formula, space group, system, functional, remark, result, observed
W3ReSe8, P-6m2, at 4.5 GPa, rVV10, -, DOS within ~0.4 eV of E_F 0.260 states/eV per atom, -
InAl2GaAs3Sb, "P1, No. 1", -, vdW-DF-cx, -, calculated band-gap energy 0.45 eV, -
ordered Ga0.125Al0.875N, "Cm, No. 8", -, DFT (PBE), doubtful: it includes the strain energy of another functional's geometry, formation energy per atom -1.28 eV atom⁻¹, -
Ba2SrHf3O9, "P4/mmm, No. 123", -, DFT (PBE), doubtful, formation energy per atom -3.31 eV atom⁻¹, -
LaMnSbO, "P4/nmm, No. 129", -, DFT (PBE), not the ground state, formation energy per atom -1.65 eV atom⁻¹, -
W2MoCrC4, "Cm, No. 8", -, WC, -, formation energy per atom -0.18 eV atom⁻¹, -
ZnSe, -, -, r2SCAN meta-GGA, -, atomic volume 22.6 Å^3/atom, volume = 22.76 Å³/atom (diffraction)
HfZrTi2O8, Cmm2, -0.5% uniaxial strain along [100], HSE06 hybrid DFT, -, calculated band-gap energy 3.91 eV, -
ordered Ga0.5In0.5As, "F-43m, No. 216", -, DFT (PBEsol), -, calculated band-gap energy 0.00 eV, "Ga0.5In0.5As (alloy, F-43m): band gap = 0.72 eV (polycrystal, 300 K, direct, n = 5e16 to 2.5e18 cm-3, photoconductivity)"
HfNbSe4, "C2/m, No. 12", -, PBE+D3(BJ), -, D_calc 7.312 g/cm³; average nearest-neighbour interatomic distance 2.617 Å; length of lattice vector a 13.60 Å; lattice parameter b 3.554 Å; lattice parameter c 6.189 Å; lattice angle β of the conventional cell 116.9 degrees, -
ordered Sn0.5Ge0.5O2, "Cmmm, No. 65", -, GW (G0W0 from PBE), -, calculated band-gap energy 2.21 eV, -
Na8VP4, Fd-3m, -, DFT (PBE), -, length of lattice vector a 13.41 Å, -